Within r²SCAN, lithium gold antimonide (Li2AuSb) [F-43m] is found to have an average volume per atom of 18 Å^3/atom. When Li2AuSb (F-43m) is measured, the volume is 16.71 Å³/atom (diffraction).
MnFeCo2Ge2 [P21/c] (2 + 2 superlattice) was studied in GGA-PBEsol, where its power reflection coefficient at 589 nm equals 57.39 %, its RI at 589 nm equals 3.020, its optical extinction coefficient at a wavelength of 589 nm equals 3.491, its RI at 193 nm equals 1.906 and its optical extinction coefficient at a wavelength of 193 nm equals 2.274.
Within r2SCAN+rVV10, tantalum(IV) selenide [R-3m] is found to have an electronic DOS in a window of about ±0.4 eV centered on the Fermi energy of 0.469 states/eV per atom.
Within GGA-PBEsol, potassium zinc cadmium fluoride (K2ZnCdF6) [P4/mmm] ((1,1) superlattice) is found to have an effective mass of electrons of 0.45 m_0.
A free-standing 2D crystal of SnAsSe3 (180°-twisted bilayer, Se-on-Se stacking) was studied in r²SCAN, where its work function equals 5.1 eV.
Within HSE, intermetallic Cu5Sn [R32] is found to have an electronic DOS in a window of about ±0.4 eV centered on the Fermi energy of 0.238 states/eV per atom.
manganese iron boride (MnFeB) [P4/nbm] ((2,2) superlattice) was studied in PET-OMat-S (machine-learned potential), where its heat of formation equals -0.3 eV per atom.
A free-standing 2D crystal of NbS2H was studied in HSE03, where its theoretical VBM–CBM gap equals 3.1 eV.
Ti6AlSn [P-3m1] (2 + 2 superlattice) was studied in rSCAN (remark: doubtful: it includes the strain energy of another functional's geometry), where its heat of formation equals -0.3 eV per atom.
Within r²SCAN, In2N [P63mc] is found to have an electronic DOS in a window of about ±0.4 eV centered on the Fermi energy of 0.230 states/eV per atom.
Within EAM (force field), TaTiCo6 [P4/nmm] (2 + 2 superlattice) is found to have an average volume per atom of 12 Å^3/atom.
Within OFR2, TaNbV4 [F-43m] is found to have an electronic DOS in a window of about ±0.4 eV centered on the Fermi energy of 1.355 states/eV per atom.